1. monoclinic yttrium digermanate (space group C2/m): DFT-r2SCAN average volume per atom 14.1 Å3/atom [measured: Y2Ge2O7 (P43212): volume = 13.01 Å³/atom (295 K, diffraction)]
2. tetragonal K2FeGeTe4 (space group I-42m), -1% uniaxial strain along [001]: DFT-PBEsol average volume per atom 30.8 Å3/atom
3. monoclinic strontium tin sulfide (SrSnS2) (space group Cm): DFT-HSE06 average volume per atom 26.9 Å3/atom
4. Zr2PdZn (space group P4/mmm): DFT-r2SCAN average volume per atom 18.4 Å3/atom
5. monoclinic silver lanthanum yttrium selenide (Ag2LaYSe4) (space group P2/m): DFT-PBEsol average volume per atom 23.8 Å3/atom
6. monoclinic niobium vanadium oxide (Nb3VO10) (space group Pm): MACE-MPA-0+D3(BJ) (machine-learned potential) average volume per atom 14.0 Å3/atom
7. rhombohedral intermetallic Sr2IrCu (space group R3m): MACE-MPA-0 (machine-learned potential) average volume per atom 32.0 Å3/atom
8. SnGe5C2 (space group R3m): PET-MAD-S 1.6 (machine-learned potential) average volume per atom 18.7 Å3/atom